Computed values

Calculations on NbMo2ZrN4 in #123 (at the lattice parameters of ZrTi2NbN4) with GGA-PBEsol yield a density of states within about 0.2 eV of the Fermi level of 0.618 states/eV per atom.

With GGA-PBEsol, we obtain for PdBa in #194 a formation energy of -0.5 eV/atom.

Calculations on TlLiS in #156 with mBJ yield a calculated band gap of 2.1 eV.

With HSE06+D3(BJ), we obtain for SnAl2MgO6 in #164 a calculated smallest direct gap of 1.600 eV.

With r2SCAN+D3(BJ), we obtain for GaSrSi in #187 a density of states within about 0.2 eV of the Fermi level of 0.329 states/eV per atom and a mean Fermi velocity of 6.581 10⁵ m/s.

Calculations on InGa2AlAs4 in I-42m with BEEF-vdW yield a volume of 25 Å³/atom.

Calculations on SnHgAg2S3Se in #8 with r²SCAN yield a lowest optical phonon at the zone centre (negative if imaginary) of 19.88 cm⁻¹.

With WC, we obtain for Fe2Pt5Pd in #139 (remark: not the ground state) a density of states within about 0.2 eV of the Fermi level of 1.127 states/eV per atom, a spin polarisation near the Fermi level of -40.28 % and a largest spin moment on one atom of 3.267 μB.

With PBEsol+SOC, we obtain for Zn2Pt in #164 (at the lattice parameters of PtAu2) (remark: without LO-TO splitting) a highest zone-center phonon of 131 cm-1.

With GGA-PBEsol, we obtain for SnIn2ZnO6 in #146 (uniaxial strain ∥ [0001]: -2.4%) a lowest optical phonon at the zone centre (negative if imaginary) of 115.8 cm⁻¹.

Calculations on In5P3As2 in #119 with GGA-PBEsol yield an elastic Debye temperature of 268.9 K.

Calculations on GaCu2Zr in #225 (-2.25% uniaxial deformation along [111], cell otherwise fixed) with SevenNet-0 (machine-learned potential) yield an energy relative to the unstrained cell of 3.388 meV/atom and a uniaxial stress, positive in tension of -3.315 GPa.

With PBEsol+D3, we obtain for Sn5Mg in #187 a density of states within about 0.2 eV of the Fermi level of 0.501 states/eV per atom.

Calculations on Nb2CaO6 in #12 with HSE yield a calculated smallest direct gap of 5.245 eV.

Calculations on ScInGeAl in #2 with HISS yield a calculated band gap of 0.0 eV.

Calculations on Sc3CuIn2 in P4/mmm with GGA-PBEsol yield a volume of 20 Å³/atom.

With GGA-PBEsol, we obtain for HfNH in #216 (remark: without LO-TO splitting) a highest zone-center phonon of 1184 cm-1.

Calculations on Ti2TaNbCu8 in C2/m with GGA-PBEsol (remark: doubtful: it relaxed to a cell whose proportions differ from the given one's by over 8%) yield a volume of 13 Å³/atom.

With LDA, we obtain for cubic SnBaO3 in #221 a volume of 14 Å³/atom. Experimentally, it has a volume of 13.87 Å³/atom (diffraction).

Calculations on Cd3MgSeTe3 in #160 with CAM-B3LYP yield a calculated band gap of 4.0 eV.

With GLLB-SC, we obtain for PtHf2S6 in #164 an electron effective mass of 0.63 m_e.

Calculations on AuCuGa2Se4 in I-42m with r2SCAN+SOC yield a volume of 23 Å³/atom.

Calculations on InAlS3 in Cmc21 with HSE06+D3(BJ) (remark: without LO-TO splitting) yield a highest zone-center phonon of 500 cm-1.

With r²SCAN, we obtain for TlAgSTe in #24 a formation energy of -0.2 eV/atom.